Computed values

compound & symmetry & case & measured & functional & remark & result \\
\hline
In3Se2 & R-3m & - & - & r²SCAN & - & heat of formation -0.5 eV per atom \\
VHf2SeS5 & Cm & at 1 GPa & - & r²SCAN+rVV10 & - & calculated band gap Eg 0.0 eV \\
Pb2Sn2HgS5 & Cm & +0.5% biaxial strain in the (001) plane & - & r²SCAN & - & average volume per atom 26 A^3/atom \\
BeAl2SiN4 & I-42m & - & - & PBEsol & - & shear modulus (VRH average) 136.9 GPa; E_VRH 337.8 GPa; c11 311.7 GPa; c12 154.0 GPa; c13 157.9 GPa \\
Ta2Te3 & C2/m & - & - & v2-sregTM & - & electronic DOS in a window of about ±0.2 eV centered on the Fermi energy 0.369 states/eV per atom \\
CuVF6 & R-3 & - & - & WC & without LO-TO splitting & highest-frequency Γ mode without LO–TO splitting 597 cm⁻¹ \\
A15 Ti3Ir & Pm-3n & uniaxially strained by +0.75% along [110] & unstrained Ti3Ir (Pm-3n): volume = 15.71 Å³/atom (diffraction) & HSE06 & - & average volume per atom 15 A^3/atom \\
aluminum nitride & F-43m & - & AlN (P63mc): volume = 10.43 Å³/atom (diffraction) & vdW-DF-cx & - & average volume per atom 11 A^3/atom \\